Computed values

r2SCAN run on Na3BiO4 in P2/c finished: ΔEf = -1.53 eV per atom; vs experimental value: formation enthalpy -288 kcal/mol (298 K)
the study of adsorption in HSE06+D4 (starting from r2SCAN's structures) run on AgZr3Te6(0001) surface in P-31m finished: H adsorption energy (HSE06+D4) = 0.69 eV, E_ads of CO (HSE06+D4) = -0.71 eV, ΔΔE_ads(H − CO) with the D4-corrected HSE06 hybrid functional = 1.40 eV
r2SCAN run on Ti2MoB6 in P6/mmm finished: ΔEf = -0.87 eV per atom
r2SCAN run on SrSn4As5 in I4/m finished: theoretical density = 6.23 g cm⁻³, formation energy ΔEcp relative to the most competing phases = 114 meV/atom, cohesive energy (E_coh) = 3.17 eV per atom, electronic density of states at the Fermi level N(EF) = 0.26 per eV per atom
r2SCAN+rVV10 run on Ag10Te in P4/nmm finished: theoretical density = 10.04 g cm⁻³, formation energy ΔEcp relative to the most competing phases = 15 meV/atom, cohesive energy (E_coh) = 3.12 eV per atom, electronic density of states at the Fermi level N(EF) = 0.31 per eV per atom
HSE06 run on Sc3TeS in P21/m finished: computed energy gap = 0.00 eV
r2SCAN run on PaTa in P4/nmm, (101) surface finished: work function Φ = 3.47 eV
r2SCAN+rVV10 run on CuGaCl4 in P-42c finished: magnetic moment = 0.00 μB/atom
r2SCAN+rVV10 run on RbCrTe2 in R-3m finished: theoretical density = 5.34 g cm⁻³, formation energy ΔEcp relative to the most competing phases = -25 meV/atom, cohesive energy (E_coh) = 3.19 eV per atom
r2SCAN run on Sc7Ta8N16 in R-3m finished: ΔEf = -1.67 eV per atom
r2SCAN run on bcc Fe in Im-3m finished: shear modulus of elasticity = 66 GPa, modulus of elasticity = 177 GPa; vs experimental value: shear modulus 82 GPa (α, 293 K), Young's modulus 207 GPa (annealed)
r2SCAN run on Li3YAu12 in Im-3m finished: shear modulus of elasticity = 11 GPa, modulus of elasticity = 33 GPa
the study of a defect (r2SCAN, against HSE06's band edges) run on Pb3NdAlTi3O12 in R3c, Sc_Ti finished: defect formation energy (DFE) with EF at the center of the band gap, under defect-favoring growth conditions = -0.13 eV
derived from HSE06, and from the study of self-trapping (r2SCAN, with the carrier's self-interaction removed), with any spin-orbit correction run on CsNaTeOF6 in Cmc21 finished: computed band gap (including any spin-orbit correction) minus the self-trapped electron level depth = 1.01 eV
r2SCAN run on LiPd4GeSi(112) surface in P4/mmm (remark: on (112), C next to Pd, O to Si) finished: r2SCAN activation energy for CO2 dissociation from the gas phase = 0.32 eV, r²SCAN barrier height ΔE‡ for dissociating adsorbed CO2 = 0.64 eV, r2SCAN saddle-point energy for CO2 dissociation = 0.32 eV
r2SCAN run on PdAl5F18 in P-1 finished: theoretical density = 3.69 g cm⁻³, formation energy ΔEcp relative to the most competing phases = 30 meV/atom, cohesive energy (E_coh) = 5.02 eV per atom
DD-RSH-CAM with spin-orbit coupling run on ZnTe2 in P-421m finished: computed Eg^dir − Eg (DD-RSH-CAM) = 0.51 eV
r2SCAN+rVV10 run on BaMg2N2 in P-3m1 finished: theoretical density = 4.56 g cm⁻³, formation energy ΔEcp relative to the most competing phases = 64 meV/atom, cohesive energy (E_coh) = 3.89 eV per atom
r2SCAN+U run on CuIrO2(10-11) surface in P63/mmc finished: work function Φ = 5.18 eV
HSEsol run on KBiO3 in R-3 finished: average volume per atom = 16.5 Å3/atom
a learned potential, on a structure that the potential relaxed and DFT didn't run on Ta5W4S2 in I4/mmm finished: volume of the MLFF-optimized structure without DFT optimization = 16.35 Å3/atom, energy of formation ΔEf from a machine-learned interatomic potential at the geometry optimized with that potential rather than DFT = -0.396 eV per atom, energy relative to competing phases from a machine-learning potential, on a geometry optimized with the potential but not with DFT = 67 meV/atom
r2SCAN run on Mg3Pt in P63/mmc finished: ΔEf = -0.60 eV per atom; vs experimental value: Mg3Pt (P63cm): formation enthalpy -215.6 kJ/mol (powder, 298 K, solution calorimetry)
r2SCAN run on NaLiTlMgSbSe4 in P63mc finished: magnetic moment = 0.00 μB/atom
r2SCAN run on SrCa3Cu4N4 in P-42m finished: compression modulus = 99 GPa